First-principles data

TaRh (Pmma)
functional: r2SCAN
average volume per atom: 15.7 Å^3/atom

PtNb4 (R-3m)
functional: PBEsol
average volume per atom: 16.9 Å^3/atom

AuCuTi (P6/mmm), 1:1 superlattice
functional: PBEsol
average volume per atom: 14.9 Å^3/atom

Rb2MnCl4 (I4/mmm)
functional: r2SCAN
remark: not the ground state
average volume per atom: 29.5 Å^3/atom
expt.: volume = 29.40 Å³/atom (diffraction)

Ag3Cu3Ba4 (P21/m), 2:2 superlattice
functional: r2SCAN
average volume per atom: 31.3 Å^3/atom

Cu2Pt3 (R-3m)
functional: EAM (force field)
average volume per atom: 13.7 Å^3/atom

Zn6CuGaTi4 (P2/c), 2:2 superlattice
functional: r2SCAN
average volume per atom: 14.7 Å^3/atom

Al2Ag2La (I4/mmm)
functional: r2SCAN
average volume per atom: 21.5 Å^3/atom

NiB (Cmcm)
functional: PET-OMat-S (machine-learned potential)
average volume per atom: 8.0 Å^3/atom
expt.: volume = 8.02 Å³/atom (diffraction)

InSc3Se3S3 (R3), 1:1 superlattice
functional: PBEsol
average volume per atom: 22.5 Å^3/atom

TiRbKCl5 (Pmm2), 2:2 superlattice
functional: PBEsol
average volume per atom: 28.9 Å^3/atom

HfCo2Ge2 (I4/mmm)
functional: BEEF-vdW
average volume per atom: 14.6 Å^3/atom

NiTiGe (Pnma)
functional: PET-OMat-S (machine-learned potential)
average volume per atom: 14.0 Å^3/atom

TaNbIr6 (P-6m2), 1 + 1 superlattice
functional: PET-OMat-S (machine-learned potential)
average volume per atom: 15.1 Å^3/atom

MgBaSbH (P4/nmm)
functional: SOGGA
average volume per atom: 23.9 Å^3/atom

Ir5WTi3Ta3 (Cmm2), 1:1 superlattice
functional: PBEsol
average volume per atom: 15.3 Å^3/atom

Ti4AlGaO2 (P-6m2), 1 + 1 superlattice
functional: HSE06
average volume per atom: 12.6 Å^3/atom

CdTiAl2 (P4/mmm)
functional: mBEEF
average volume per atom: 16.6 Å^3/atom

columbite-type SnO2
functional: PBEsol
average volume per atom: 12.0 Å^3/atom
expt.: SnO2 (P42/mnm): volume = 11.92 Å³/atom (diffraction)

CoLaSiP (P4/nmm)
functional: PBEsol
average volume per atom: 18.2 Å^3/atom

Pt2Ta (Cmcm)
functional: PBEsol
average volume per atom: 15.8 Å^3/atom
expt.: volume = 15.90 Å³/atom (diffraction)

VGa2PO8 (P-4), 1:1 superlattice
functional: HSE06
average volume per atom: 17.4 Å^3/atom

Pd6CoZn (P-3m1), 2:2 superlattice
functional: PBEsol
average volume per atom: 14.0 Å^3/atom

CrMn (P4/nmm), 4:4 superlattice
functional: MEAM (force field)
average volume per atom: 12.2 Å^3/atom